Computed values

At the PBEsol level, tetragonal CdHg3Te4 (I-42m, tetragonal) (remark: without LO-TO splitting) shows a top optical phonon of 150 cm-1.
At the HSE06 level, CoSb2-type IrN2 (under uniaxial strain of +2.4% in the [010] direction, other dimensions fixed) (remark: without LO-TO splitting) shows a top optical phonon of 947 cm-1.
According to r2SCAN, orthorhombic InAl5PAs5 (Pmm2, orthorhombic) (under 4 GPa) (remark: without LO-TO splitting) has a top optical phonon of 439 cm-1.
According to PET-MAD-S 1.6 (machine-learned potential), orthorhombic Hf3Ti2In (Cmmm, orthorhombic) (under 3 GPa) (remark: without LO-TO splitting) has a top optical phonon of 219 cm-1.
At the PBEsol level, tetragonal HfZrRu2Sb2 (P-4m2, tetragonal) (+1.2% uniaxial strain parallel to [110]) (remark: without LO-TO splitting) shows a top optical phonon of 205 cm-1.
At the GFN1-xTB (tight binding) level, trigonal WMo2S5Te (P3m1, trigonal) (biaxially strained by +1% in the (0001) plane) (remark: doubtful: it relaxed to a cell whose proportions differ from the given one's by over 8%; without LO-TO splitting) shows a top optical phonon of 439 cm-1.
At the PBEsol level, wurtzite ZnO (P63mc) (-1% biaxial strain in the (10-10) plane) (remark: without LO-TO splitting) shows a top optical phonon of 534 cm-1. Experiment gives ZnO (P63mc) a highest zone-centre phonon of 552 cm⁻¹ (the silent B1 mode, at 10 K, by inelastic neutron scattering, on a single crystal).
According to HSE06, LiCu3TiTe4 (P-43m) (remark: without LO-TO splitting) has a top optical phonon of 297 cm-1.
According to r2SCAN, rhombohedral Hf3W2 (R-3m, rhombohedral) (remark: without LO-TO splitting) has a top optical phonon of 192 cm-1.
According to HSE06, cubic PtSi (Pm-3m, cubic) (lattice fixed to that of RuSi) (remark: without LO-TO splitting) has a top optical phonon of 235 cm-1.
At the PBEsol level, orthorhombic Mg2Zn3S5 (Imm2, orthorhombic) (remark: without LO-TO splitting) shows a top optical phonon of 367 cm-1.
At the EAM (force field) level, D022 TaAl3 (I4/mmm, tetragonal) (under +2.25% shear between [100] and [001]) (remark: without LO-TO splitting) shows a top optical phonon of 279 cm-1.
At the rVV10 level, rhombohedral MgPt3O8 (R-3m, rhombohedral) (remark: without LO-TO splitting) shows a top optical phonon of 577 cm-1.
At the PBEsol level, orthorhombic V2MoO8 (Cmm2, orthorhombic) (remark: without LO-TO splitting) shows a top optical phonon of 970 cm-1.
At the PET-MAD-S 1.6 (machine-learned potential) level, cubic ScCu4Al (F-43m, cubic) (remark: without LO-TO splitting) shows a top optical phonon of 343 cm-1.
At the PBEsol level, Mn2CoSn (F-43m) (+2% biaxial strain in the (111) plane, other dimensions held) (remark: doubtful; without LO-TO splitting) shows a top optical phonon of 236 cm-1.
At the PET-MAD-S 1.6 (machine-learned potential) level, orthorhombic Rh2Zr3Cd (Fmmm, orthorhombic) (lattice fixed to that of Rh2CdIn3) (remark: without LO-TO splitting) shows a top optical phonon of 238 cm-1.
At the MACE-MPA-0 (machine-learned potential) level, hexagonal SrPdSb (P-6m2, hexagonal) (remark: without LO-TO splitting) shows a top optical phonon of 162 cm-1.
According to r2SCAN, cubic MgNbCu4 (F-43m, cubic) (remark: without LO-TO splitting) has a top optical phonon of 336 cm-1.
According to PET-MAD-S 1.6 (machine-learned potential), monoclinic NbTiMo2Si4 (Pm, monoclinic) (remark: doubtful: it relaxed to a cell whose proportions differ from the given one's by over 8%; without LO-TO splitting) has a top optical phonon of 462 cm-1.
At the HSE06 level, rhombohedral La4Mg3Ga (R-3m, rhombohedral) (under 3 GPa) (remark: without LO-TO splitting) shows a top optical phonon of 222 cm-1.
At the HSE06 level, tetragonal LaRhAs (I4_1md, tetragonal) (under biaxial strain of -2.25% in the (001) plane, other dimensions fixed) (remark: without LO-TO splitting) shows a top optical phonon of 265 cm-1.
At the r2SCAN level, NiV2O6 (C2/m) (remark: doubtful: it relaxed to a cell whose proportions differ from the given one's by over 8%; without LO-TO splitting) shows a top optical phonon of 990 cm-1.
According to SevenNet-0 (machine-learned potential), rhombohedral GdLiO2 (R-3m, rhombohedral) (remark: without LO-TO splitting) has a top optical phonon of 786 cm-1.
At the r2SCAN level, tetragonal Cu4S3O (I-42m, tetragonal) (under 7.5 GPa) (remark: without LO-TO splitting) shows a top optical phonon of 444 cm-1.
At the PBEsol level, MnCu5 (Cmmm) (remark: without LO-TO splitting) shows a top optical phonon of 261 cm-1.
At the rVV10 level, SnGe3Se3Te (Pm) (remark: without LO-TO splitting) shows a top optical phonon of 204 cm-1.
At the SevenNet-l3i5 (machine-learned potential) level, tetragonal MoO2 (under +2.4% shear between [110] and [001]) (remark: without LO-TO splitting) shows a top optical phonon of 819 cm-1. When MoO2 (monoclinic, P21/c) is measured, the highest zone-centre phonon is 740 cm⁻¹ (film, Raman spectroscopy).
At the PET-MAD-S 1.6 (machine-learned potential) level, Rh7Al (Fm-3m) (remark: without LO-TO splitting) shows a top optical phonon of 276 cm-1.
According to PET-OMAD-S (machine-learned potential), rhombohedral Hf2W3 (R-3m, rhombohedral) (lattice fixed to that of Ti2W3) (remark: without LO-TO splitting) has a top optical phonon of 210 cm-1.
According to HSE06, monoclinic Sc2Te2Se (Cc, monoclinic) (remark: without LO-TO splitting) has a top optical phonon of 281 cm-1.
At the MACE-MPA-0 (machine-learned potential) level, monoclinic Sr2Sc2O5 (C2/m, monoclinic) (remark: without LO-TO splitting) shows a top optical phonon of 573 cm-1.